At the HSE level, In2Al2NSb3 (P3m1) shows a volume of 26.9 Å³/atom.
At the rVV10 level, TiSe$_3$ (titanium triselenide) (P2$_1$/m) shows a formation energy of -0.78 eV/atom.
According to GGA-PBEsol, Li$_3$AlGa$_2$O$_6$ (lithium aluminum gallium oxide) (C2/m) has a formation energy of -2.29 eV/atom.
At the DSH level, BaZrO3 (I4/mcm) (+1.5% biaxial strain in the (001) plane) shows a calculated smallest direct gap of 5.841 eV. In experiments on unstrained BaZrO3 (cubic perovskite, Pm-3m), the smallest direct gap is 4.86 eV (UV-visible transmittance).
According to HSE, CdAg$_2$GeS$_4$ (I$\bar{4}$2m) (remark: doubtful: it includes the strain energy of another functional's geometry) has a formation energy of -0.43 eV/atom.
At the HSE level, Li3PSe3S (Cm) shows a mean distance from the P site to its 4 nearest neighbours of 2.170 Å.
According to LDA, Li$_2$GeSe$_3$ (Imm2) (+2% biaxial strain in the (001) plane) has a volume of 22.6 Å³/atom.
According to SCAN, GeSSe (P$\bar{3}$m1) has a calculated smallest direct gap of 0.795 eV.